{"compound": "Cs2SrMnBr6(10-10) slab", "space_group": "P-3m1, no. 164", "system": "film 13.3 angstroms in thickness", "method": "HSE06", "maximum local spin moment [Bohr magnetons]": 4.670}
{"compound": "CrAuF6", "space_group": "R-3, no. 148", "method": "LDA+U", "maximum local spin moment [Bohr magnetons]": 2.615}
{"compound": "Na2US3(010) slab", "space_group": "C2/m, no. 12", "system": "film 11.9 angstroms in thickness", "method": "r2SCAN", "maximum local spin moment [Bohr magnetons]": 2.136}
{"compound": "silver tetracyanoborate (AgBC4N4)", "space_group": "P-43m, no. 215", "system": "titanium-for-silver substitution, 1 of 4 replaced", "method": "r2SCAN", "remark": "doubtful", "maximum local spin moment [Bohr magnetons]": 1.249}
{"compound": "PbMn2Br6", "space_group": "C2/m, no. 12", "system": "free-standing 2D crystal, 2 monolayers", "method": "optB86b-vdW+U", "maximum local spin moment [Bohr magnetons]": 4.605}
{"compound": "iron tetranitride (FeN4)", "space_group": "P-1, no. 2", "system": "(110) face, film 7.1 angstroms in thickness", "method": "HSE06", "maximum local spin moment [Bohr magnetons]": 3.002}
{"compound": "Rb2NaMnF6", "space_group": "I4/mmm, no. 139", "method": "PBEsol", "maximum local spin moment [Bohr magnetons]": 3.328}
{"compound": "nickel trifluoride (NiF3)", "space_group": "R-3, no. 148", "system": "(11-20) face, film 12.0 angstroms in thickness", "method": "r2SCAN", "maximum local spin moment [Bohr magnetons]": 1.044}
{"compound": "NaMoF6", "space_group": "Fm-3m", "system": "(001) surface, 8.4 Å film", "method": "r2SCAN+rVV10", "maximum local spin moment [Bohr magnetons]": 0.584}
{"compound": "copper(II) tetracyanoborate (CuB2C8N8)", "space_group": "C2/m, no. 12", "system": "free-standing 2D crystal, layer count 1", "method": "HSE06+D3", "maximum local spin moment [Bohr magnetons]": 0.793}
{"compound": "iron(II) niobate (FeNb2O6)", "space_group": "C2/m, no. 12", "system": "(010) face, film 5.6 angstroms in thickness", "method": "r2SCAN", "maximum local spin moment [Bohr magnetons]": 3.528}
{"compound": "Li2Cu2TeO6", "space_group": "C2/m", "method": "optPBE-vdW", "maximum local spin moment [Bohr magnetons]": 0.542}
{"compound": "Li12Nb4PO13", "space_group": "P1, no. 1", "method": "WC", "remark": "doubtful", "maximum local spin moment [Bohr magnetons]": 0.003}
{"compound": "Ba3Fe2ZnO9", "space_group": "P-3m1", "method": "HSE06", "maximum local spin moment [Bohr magnetons]": 3.144}
{"compound": "honeycomb layered Na3SbCo2O6", "method": "r2SCAN", "maximum local spin moment [Bohr magnetons]": 2.639, "lab value": "ordered moment 1.79 μB (for Co, 1.5 K, neutron powder diffraction)"}
{"compound": "FePtO3", "space_group": "Cmmm, no. 65", "method": "vdW-DF", "maximum local spin moment [Bohr magnetons]": 3.741}
{"compound": "NdSF", "space_group": "P4/nmm, no. 129", "method": "PBEsol", "maximum local spin moment [Bohr magnetons]": 2.968}
{"compound": "CuFeI4", "space_group": "C2", "method": "r2SCAN", "maximum local spin moment [Bohr magnetons]": 3.554}
{"compound": "24R-SiC", "space_group": "R3m", "system": "W substituting for Si (site 4 of 8), 12.5% W", "method": "vdW-DF2", "maximum local spin moment [Bohr magnetons]": 0.000}
{"compound": "KNaSmTaO5", "space_group": "P4/nmm, no. 129", "method": "TASK", "maximum local spin moment [Bohr magnetons]": 4.936}
{"compound": "perovskite InCrO3(001) slab", "system": "film 5.2 angstroms in thickness", "method": "r2SCAN+rVV10", "remark": "not the ground state", "maximum local spin moment [Bohr magnetons]": 2.486}
{"compound": "In2PAs", "space_group": "Pmm2, no. 25", "system": "neutral indium vacancy (site 3 of 5), cell size N_atoms = 32", "method": "N12", "maximum local spin moment [Bohr magnetons]": 0.182}
{"compound": "Mn2Ga3(110) slab", "space_group": "P4/m, no. 83", "system": "film 8.5 angstroms in thickness", "method": "PBEsol", "maximum local spin moment [Bohr magnetons]": 3.501}
{"compound": "SrV2O5", "space_group": "P2_1/m, no. 11", "method": "PBEsol+U", "maximum local spin moment [Bohr magnetons]": 0.729}
{"compound": "spinel cadmium chromium sulfide", "space_group": "Fd-3m, no. 227", "method": "LDA", "maximum local spin moment [Bohr magnetons]": 2.725, "lab value": "ordered moment 3 μB (normal cubic spinel, single crystal, for Cr, 2 K, SQUID magnetometry)"}
{"compound": "CsCo2S2", "space_group": "I4/mmm, no. 139", "method": "HSE06", "maximum local spin moment [Bohr magnetons]": 2.299}
{"compound": "VSiO3", "system": "(001)-oriented slab, ca. 10 Å thick, in the ordered crystal's own setting, outermost O sites occupied by S", "method": "r2SCAN", "maximum local spin moment [Bohr magnetons]": 2.401}
{"compound": "NaBa3RuO6", "space_group": "R-3c, no. 167", "system": "iron-for-ruthenium substitution, 1 of 4 replaced", "method": "HSE06", "remark": "not the ground state; doubtful: two programs disagree under PBEsol", "maximum local spin moment [Bohr magnetons]": 2.916}
{"compound": "Sr2MnS2F2", "space_group": "P-4m2, no. 115", "method": "r2SCAN", "maximum local spin moment [Bohr magnetons]": 4.132}
{"compound": "Ce2O2S", "space_group": "P-3m1, no. 164", "method": "HSE06", "maximum local spin moment [Bohr magnetons]": 0.893}
{"compound": "MoSn4S10", "space_group": "C2/m", "method": "HISS", "maximum local spin moment [Bohr magnetons]": 1.555}
{"compound": "BaVF6(11-20) slab", "space_group": "R-3m, no. 166", "system": "film 11.1 angstroms in thickness", "method": "HSE06", "maximum local spin moment [Bohr magnetons]": 0.827}